Calculated properties

| Formula | Space group | System | expt. | Method | Remark | Result |
|---|---|---|---|---|---|---|
| Ir2PtPdSi4 | Pm, no. 6 | in the Ir2PtCoSi4 lattice | - | PBEsol | - | density of states within about 0.2 eV of the Fermi level 0.221 states/eV per atom |
| Mn2PdZn | P4/mmm, no. 123 | under biaxial strain of -1.2% in the (001) plane | - | AM05 | not the ground state | net moment 1.93 μB/atom |
| Pb2TeS | P4/mmm, no. 123 | - | - | PBEsol | - | volume 29.8 Å³/atom |
| TiOCl | - | sheet, +2.4% biaxial strain in its plane | - | PBEsol | - | work function 5.19 eV |
| kesterite Ag2ZnSiSe4 | - | under uniaxial strain of -1% in the [100] direction | - | PBE | - | mean electron mass 0.10 m_e |
| LaHg2 | P6/mmm, no. 191 | - | - | MACE-MPA-0 (machine-learned potential) | - | lowest optical phonon at the zone centre (negative if imaginary) 44.58 cm⁻¹ |
| Ge-II | - | - | - | r2SCAN | doubtful: it includes the strain energy of another functional's geometry | energy relative to the lonsdaleite structure 331.7 meV/atom |
| AgLaO2 | R-3m, no. 166 | - | - | HSE06@PBE | - | theoretical band gap 3.29 eV |
| AlNbO4 | P-4m2, no. 115 | - | - | WC | - | volume 9.8 Å³/atom |
| Na2HgO2 | I4/mmm, no. 139 | sheared by +1.2% between the [100] and [001] axes | - | PET-OMat-S (machine-learned potential) | without LO-TO splitting | top optical phonon 610 cm-1 |
| PdPtTe2 | C2/m, no. 12 | - | - | r2SCAN+rVV10 | - | density of states within about 0.2 eV of the Fermi level 0.496 states/eV per atom |
| TiZr2N3 | P-3m1, no. 164 | - | - | PBE | - | volume 11.3 Å³/atom |
| Mg2HfSiO6 | R3, no. 146 | - | - | MACE-MPA-0 (machine-learned potential) | - | bulk modulus 148 GPa |
| CrNi4 | I4/m | - | - | SevenNet-0 (machine-learned potential) | - | volume 10.9 Å³/atom |
| Cd3TeO6 | P21/c, no. 14 | under biaxial strain of +1% in the (001) plane | - | PET-MAD-S 1.6 (machine-learned potential) | - | volume 12.6 Å³/atom |
| RbYTiO4 | I4mm, no. 107 | in the RbLaTiO4 lattice | - | PBEsol | - | theoretical smallest direct gap 2.254 eV |
| Nb3MoS8 | P-6m2 | - | - | TPSS | - | largest spin moment on one atom 0.003 μB |
| AuTlTe2 | I-4m2, no. 119 | - | - | PBEsol | without LO-TO splitting | top optical phonon 139 cm-1 |
| Ga5P3As2 | R3m, no. 160 | under uniaxial strain of -4.5% in the [1-100] direction | - | PBE | - | lattice constant a 3.843 Å; lattice constant c 48.81 Å; density 4.585 g/cm³; mean distance to the nearest neighbour 2.379 Å; shortest distance from P to its first shell of neighbours 2.363 Å; longest distance from P to its first shell of neighbours 2.401 Å |
| 3C-SiC | - | under biaxial strain of -2% in the (111) plane | unstrained SiC (F-43m): volume 10.35 Å³/atom (diffraction) | PBE | - | volume 10.1 Å³/atom |
| MoAl2 | P4/mmm, no. 123 | under biaxial strain of -1.5% in the (001) plane | - | PET-OMat-S (machine-learned potential) | - | volume 18.8 Å³/atom |
| Cd2MgSeTe2 | P3m1, no. 156 | - | - | PBE | - | volume 33.1 Å³/atom |
| HfTiGe2 | P21/m, no. 11 | - | - | PET-MAD-S 1.6 (machine-learned potential) | - | volume 17.2 Å³/atom |
| rock-salt ZnO | - | under biaxial strain of -2% in the (110) plane | unstrained ZnO (P63mc): band gap 3.44 eV (0 K, direct) | GW (G0W0@PBE) | - | theoretical band gap 1.92 eV |